compound & symmetry & case & functional & theoretical min. direct gap [eV] & observed \\
\hline
ordered Mg0.5Zn0.5O & P-4m2 & -2.4% biaxial strain in the (110) plane & DFT-PBE & 1.934 & Mg0.5Zn0.5O (alloy, P63mc): band gap = 4.5 eV (film) \\
PbZrO3 & Pm-3m & on the lattice of PbTiO3 & DFT-HSE06 & 3.446 & - \\
orthorhombic SiS2 & Ibam & - & PBE+D3(BJ) & 2.981 & - \\
YIn2N3 & C2/c & -1.5% biaxial strain in the (001) plane & BLYP & 1.153 & - \\
HfGeO4 & P-4m2 & at 3 GPa & LAK & 1.808 & - \\
ordered Sn0.25Ge0.5Si0.25O2 & Cmmm & -1.5% uniaxial strain along [100], other dimensions held & HSE06@PBE & 3.851 & - \\
AgLiS & Cmcm & -1% biaxial strain in the (010) plane & DFT (LDA) & 1.739 & - \\
ordered In0.5Ga0.5S & - & sheet & DFT-HSE06 & 2.824 & - \\
WMoSeS2Te & - & sheet, +0.8% uniaxial strain along a shortest lattice vector & DFT-PBEsol & 1.656 & - \\
LiAgCl2 & R-3m & +1.6% uniaxial strain along [1-100] & HSE06@PBE & 4.568 & - \\
Pb2TiSnO6 & Pmm2 & - & GW (G0W0 from PBE) & 3.683 & - \\
HfSiO4 & P2 & - & DFT-PBEsol & 4.734 & - \\
cubic SrF2 & Fm-3m & +0.5% biaxial strain in the (110) plane & DFT-PBE & 6.841 & - \\
CaTiO3 & P4mm & - & GW (G0W0 from PBE) & 4.903 & CaTiO3 (orthorhombic perovskite, Pnma): smallest direct gap = 3.5 eV (Gamma-Gamma, approximate) \\
RbPbI2Br & P4/mmm & at 1 GPa & PBE0@PBE & 2.533 & - \\
Ge2CO6 & C222 & - & r²SCAN+D3(BJ)-ATM & 4.319 & - \\